DFT results

Calculations on CoS4 (No. 13) with the learned potential PET-OMATPES, at its own relaxed structure and not DFT's yield a volume, as a learned potential alone relaxes it of 18.50 Å³ per atom, a formation energy, as a learned potential alone relaxes it of -0.181 eV per atom and an energy above rivals, as a learned potential alone relaxes it of 92 meV per atom. With r2SCAN, we obtain for Li2Cs2GeO4 (No. 2) a volume of 17 Å³/atom. When it is measured, the volume is 16.72 Å³/atom (diffraction). Calculations on VTiO4 (No. 26) with r²SCAN+U yield a shear modulus of 59 GPa and a Young's modulus of 146 GPa. With PBE, we obtain for BeU2B (No. 8) a net magnetic moment of 0.0 μB/atom. Calculations on BaLiAsP6 (No. 11) with HSE06 yield a calculated band gap of 2.2 eV. Calculations on TiLi2SiO5 (No. 1) with r2SCAN yield a volume of 10 Å³/atom. Calculations on FeF2 (P2/m) with r²SCAN+U yield a net magnetic moment of 0.4 μB/atom. Experiment gives FeF2 (amorphous) a saturation moment per atom of 1.3 μB (film, approximate; saturated at high field, below 21 K, magnetization). Calculations on W9O25Cl4 (No. 3) with r2SCAN yield a net magnetic moment of 0.0 μB/atom. With HSE06, we obtain for Ho2B3F15 (No. 5) a volume of 14 Å³/atom. With r²SCAN+rVV10, we obtain for Bi25O24Cl27 (No. 6) a density of 7.31 g/cm³, an energy above competing phases of 7 meV/atom and a cohesive energy of 3.69 eV/atom. Calculations on BiKCs2Br6 (No. 87) with r²SCAN+rVV10 yield a net magnetic moment of 0.0 μB/atom. Calculations on Mn2Ba2As2O (No. 115) with r2SCAN yield a density of 5.44 g/cm³, an energy above competing phases of 51 meV/atom and a cohesive energy of 4.20 eV/atom.